Simulation summary

1. CdMnSSe [R3m]: GGA-PBEsol (remark: not the ground state; doubtful) N(E) within ~0.2 eV of EF 0.162 states/eV per atom, degree of spin polarisation around EF 43.99 %
2. CoPtNi [P3m1]: GGA-PBEsol N(E) within ~0.2 eV of EF 1.171 states/eV per atom, average Fermi velocity 3.270 10⁵ m/s, degree of spin polarisation around EF -69.99 %, largest local magnetic moment (spin contribution) 1.805 Bohr magnetons, orientationally averaged unscreened plasma frequency 6.658 eV, bare in-plane plasma frequency ωp,ab 7.191 eV
3. Al4B3P7 [Cm], (001)-plane biaxial strain: +1%: GGA-PBE maximum first-shell bond length around aluminum 2.429 angstrom, out-of-plane strain ε⊥ for the (001) orientation -0.458 %
4. MnCoSb6 [C2/m]: r²SCAN N(E) within ~0.4 eV of EF 0.336 states/eV per atom, degree of spin polarisation around EF -74.55 %, largest local magnetic moment (spin contribution) 2.592 Bohr magnetons
5. W3HfS8 [P-6m2]: PBE+D3(BJ) volume per atom 18 Å³ per atom
6. ordered Sn0.25Si0.75 [P3m1], with the lattice vectors of GeSi3: GGA-PBE N(E) within ~0.2 eV of EF 0.103 states/eV per atom
7. ordered LiCl0.8Br0.2 [R-3m]: GGA-PBE compression modulus 30 GPa
8. ordered K0.5Na0.5MgAs [P4mm], (100)-plane biaxial strain: +3%: HSE03 calculated electronic band gap 1.3 eV
9. PtGe [F-43m]: MACE-MPA-0 (machine-learned potential) ΔHf -0.2 eV/atom [lab value: PtGe (Pnma): formation enthalpy -90.79 kJ/mol (direct synthesis calorimetry)]
10. PtCuAl3 [P3m1], +2% biaxial strain in the (0001) plane: AM05 (remark: doubtful) strain energy Es 10.52 meV/atom
11. LiAlO2 [P41212]: GGA-PBE volume per atom 11 Å³ per atom [lab value: volume 10.43 Å³/atom (345 K, diffraction)]
12. TmCo2Si2 [I4/mmm]: SCAN net magnetic moment μ 0.4 μ_B/atom
13. ordered PbTe0.75Se0.25 [Pm-3m], uniaxial strain ε = -2% along [110]: GGA-PBEsol crystal density 8.425 g cm⁻³, average nearest-neighbor distance 3.165 angstrom, shortest Se–neighbor distance in the first coordination shell 3.165 angstrom, maximum first-shell bond length around selenium 3.176 angstrom, mean transverse normal strain 0.672 %
14. LiInBiCl [P-6m2]: GGA-PBE average Fermi velocity 3.230 10⁵ m/s
15. ordered Zr0.5Ti0.5Si2 [F222]: PET-OMAD-S (machine-learned potential) volume per atom 15 Å³ per atom
16. ordered W0.5Mo0.5Se0.25Te1.75 [Pm], (001)-plane biaxial strain: -2%: PBE+D3(BJ) volume per atom 24 Å³ per atom